{"formula": "elemental silicon", "xc": "PBEsol", "remark": "without LO-TO splitting", "ω_max(Γ) [cm^-1]": 508, "measured": "highest zone-centre phonon 520 cm⁻¹ (diamond cubic, single crystal, micro-Raman)"}
{"formula": "YSc7N8", "sg": "Cmmm", "xc": "SevenNet-0 (machine-learned potential)", "remark": "without LO-TO splitting", "ω_max(Γ) [cm^-1]": 675}
{"formula": "Mo3S4Se2", "case": "2D sheet, under an in-plane biaxial strain of +1%", "xc": "Stillinger-Weber (force field)", "remark": "without LO-TO splitting", "ω_max(Γ) [cm^-1]": 496}
{"formula": "ordered RbBr0.5I0.5", "sg": "#123", "xc": "PBE", "remark": "without LO-TO splitting", "ω_max(Γ) [cm^-1]": 87}
{"formula": "Co3RuSiGe", "sg": "Pm", "xc": "SevenNet-0 (machine-learned potential)", "remark": "without LO-TO splitting", "ω_max(Γ) [cm^-1]": 396}
{"formula": "Hf2Ag", "sg": "I4/mmm", "xc": "LDA", "remark": "without LO-TO splitting", "ω_max(Γ) [cm^-1]": 163}
{"formula": "Sc5Y2N7", "sg": "#166", "xc": "PET-MAD-S 1.6 (machine-learned potential)", "remark": "without LO-TO splitting", "ω_max(Γ) [cm^-1]": 637}
{"formula": "cubic boron monoarsenide", "case": "(001) biaxial strain, ε = +1%", "xc": "PBE", "remark": "without LO-TO splitting", "ω_max(Γ) [cm^-1]": 670, "measured": "unstrained BAs (zinc blende, F-43m): highest zone-centre phonon 698 cm⁻¹ (single crystal, 294 K, Raman spectroscopy)"}